Computed values

Within HSE, PdTl2F6 (space group #164) is found to have a calculated widest gap near the Fermi level of 3.680 eV and a calculated gap between filled and empty levels of 3.680 eV.
A Cl_Se center (site 1 of 2) in Pb2SeTe (space group #123) (1/6 substitution) was studied in HSE, where its calculated widest gap near the Fermi level equals 0.502 eV and its calculated gap between filled and empty levels equals 0.000 eV. As measured, undoped PbSe0.5Te0.5 (alloy, Fm-3m) has a band gap of 0.3 eV (300 K, optical gap).
Within AM05, Ge substituting for Cd in Cd2SnO4 (space group Pbam) (12.5% Ge) is found to have a calculated widest gap near the Fermi level of 0.571 eV and a calculated gap between filled and empty levels of 0.571 eV.
Within GGA-PBEsol, a neutral O vacancy in BaP2O4H4 (space group Ccce) (44-atom cell) is found to have a calculated widest gap near the Fermi level of 3.525 eV and a calculated gap between filled and empty levels of 3.525 eV.
A P_N center (site 6 of 6) in Sc3GaAl2N6 (space group #156) (1/18 substitution) was studied in GGA-PBEsol, where its calculated widest gap near the Fermi level equals 2.462 eV and its calculated gap between filled and empty levels equals 2.462 eV.
A neutral Mo_Te center (site 2 of 5) in WMo3Se3Te5 (space group #1) (24-atom host supercell) was studied in HSE, where its calculated widest gap near the Fermi level equals 0.750 eV, its calculated gap between filled and empty levels equals 0.750 eV, its net spin moment of the cell equals 2 μB and its largest spin moment on one atom equals 2.140 μB.
A Hf_Ni center in ilmenite NiTiO3 (space group #148) (1/8 substitution) was studied in HSE (remark: not the ground state), where its calculated widest gap near the Fermi level equals 3.159 eV, its calculated gap between filled and empty levels equals 0.000 eV, its net spin moment of the cell equals 12 μB and its largest spin moment on one atom equals 1.706 μB.
Sr2MnZnO2S2 (space group Cm) was studied in HSE, where its calculated widest gap near the Fermi level equals 3.168 eV, its calculated gap between filled and empty levels equals 3.168 eV and its largest spin moment on one atom equals 4.050 μB.
Cs substituting for Ba (14-fold site) in Ba5P4 (space group Cmce) (1 in 20) was studied in r²SCAN, where its calculated widest gap near the Fermi level equals 1.202 eV and its calculated gap between filled and empty levels equals 0.000 eV.
Within GGA-PBEsol, Fe substituting for Ta in Ca2Ta2O7 (space group Fd-3m) (1 in 8) is found to have a calculated widest gap near the Fermi level of 0.463 eV and a calculated gap between filled and empty levels of 0.000 eV.
A Cu_Ca center in K2NiF4-type Ca2SiO4 (1/10 substitution) was studied in B3PW91, where its calculated widest gap near the Fermi level equals 3.603 eV, its calculated gap between filled and empty levels equals 2.439 eV, its net spin moment of the cell equals 1 μB and its largest spin moment on one atom equals 0.658 μB.
A sheet of CaHI was studied in HSE, where its calculated widest gap near the Fermi level equals 4.878 eV and its calculated gap between filled and empty levels equals 4.878 eV.
A N_As center in Al6P5As (space group #21) (1/6 substitution) was studied in r²SCAN+D3(BJ)-ATM, where its calculated widest gap near the Fermi level equals 1.762 eV and its calculated gap between filled and empty levels equals 1.762 eV.
Within DD-PBE0, Li2AgTlCl6 (space group #146) (remark: doubtful) is found to have a calculated widest gap near the Fermi level of 3.452 eV.
Within HSE, a Sb_S center (site 2 of 2) in Cd4S3Te (space group #115) (1/12 substitution) (remark: doubtful) is found to have a calculated widest gap near the Fermi level of 0.935 eV, a net spin moment of the cell of 1 μB and a largest spin moment on one atom of 0.407 μB.
Within HSE12, a sheet of Mo2STe3 is found to have a calculated widest gap near the Fermi level of 1.697 eV and a calculated gap between filled and empty levels of 1.697 eV.
A neutral Ca_Mn center in SrCaMnO4 (space group #107) (28-atom host supercell) was studied in TM, where its calculated widest gap near the Fermi level equals 0.596 eV and its calculated gap between filled and empty levels equals 0.146 eV.
A neutral V_F center (site 1 of 4) in TlInTiF6 (space group #8) (36-atom host supercell) was studied in HSE, where its calculated widest gap near the Fermi level equals 2.257 eV, its calculated gap between filled and empty levels equals 0.865 eV, its net spin moment of the cell equals 1 μB and its largest spin moment on one atom equals 0.715 μB.
Within r²SCAN0, a neutral Cu_C center (site 1 of 3) in CuN3C3H4Cl (space group #2) (24-atom host supercell) (remark: doubtful) is found to have a calculated widest gap near the Fermi level of 2.499 eV.
A S_O center (2-fold site) in ZnP2O4H4 (space group #51) (1/16 substitution) was studied in HISS, where its calculated widest gap near the Fermi level equals 5.414 eV and its calculated gap between filled and empty levels equals 5.414 eV.
Within HSE, an As_Sb center in Ga4P3Sb (space group #38) (1/4 substitution) is found to have a calculated widest gap near the Fermi level of 1.169 eV and a calculated gap between filled and empty levels of 1.169 eV.
Within GGA-PBEsol, CsScTl2Cl6 (space group R3) is found to have a calculated widest gap near the Fermi level of 3.439 eV and a calculated gap between filled and empty levels of 3.439 eV.
Within HISS, Ca2SnO4 (space group #55) is found to have a calculated widest gap near the Fermi level of 5.506 eV and a calculated gap between filled and empty levels of 5.506 eV. In experiments on Ca2SnO4 (Pbam), the band gap is 5.05 eV.
An I_Se center in Cs4KCuO2Se (space group #123) (1/4 substitution) was studied in HSE, where its calculated widest gap near the Fermi level equals 1.485 eV and its largest spin moment on one atom equals 0.039 μB.
Within DFT-LDA, a neutral V_F center in MnS2O6F2 (space group #147) (33-atom host supercell) is found to have a calculated widest gap near the Fermi level of 1.810 eV and a calculated gap between filled and empty levels of 0.826 eV.
A Bi_Ti center in geikielite (MgTiO3) (space group #148) (1/8 substitution) was studied in HSE, where its calculated widest gap near the Fermi level equals 2.014 eV, its calculated gap between filled and empty levels equals 1.191 eV, its net spin moment of the cell equals 1 μB and its largest spin moment on one atom equals 0.173 μB. Experiment gives undoped MgTiO3 (geikielite, R-3) a band gap of 3.7 eV.
Pt substituting for Co in CoPS (space group Pca21) (1 in 8) was studied in DFT-LDA, where its calculated widest gap near the Fermi level equals 1.108 eV and its calculated gap between filled and empty levels equals 0.000 eV. In experiments on undoped CoPS (pyrite-type derivative, tetragonal), the band gap is 0.4 eV (298 K).
Within GGA-PBEsol, Fe2P2O7 (space group #12) (remark: doubtful: the cells may differ in a second way, such as a distortion that only some of them made, so their differences needn't come from the stated change) is found to have a calculated widest gap near the Fermi level of 0.457 eV and a calculated gap between filled and empty levels of 0.314 eV.
CdIn2O4 (space group I41/amd) was studied in r²SCAN, where its calculated widest gap near the Fermi level equals 1.567 eV and its calculated gap between filled and empty levels equals 1.567 eV.
An As_Se center in Ba3SeF3 (space group #148) (1/4 substitution) was studied in HSE, where its calculated widest gap near the Fermi level equals 0.597 eV, its calculated gap between filled and empty levels equals 0.108 eV, its net spin moment of the cell equals 1 μB and its largest spin moment on one atom equals 0.013 μB.
A neutral V_Zn center (site 3 of 3) in Mg4CdZn3O8 (space group #6) (32-atom host supercell) was studied in HSE, where its calculated widest gap near the Fermi level equals 1.412 eV, its calculated gap between filled and empty levels equals 1.061 eV, its net spin moment of the cell equals 2 μB and its largest spin moment on one atom equals 0.558 μB.
Within HSE, a Fe_Cu center in CuNb2O6 (space group #2) (1/4 substitution) (remark: not the ground state; doubtful) is found to have a calculated widest gap near the Fermi level of 2.271 eV. Measurements on undoped CuNb2O6 (phase not stated) find a band gap of 1.9 eV.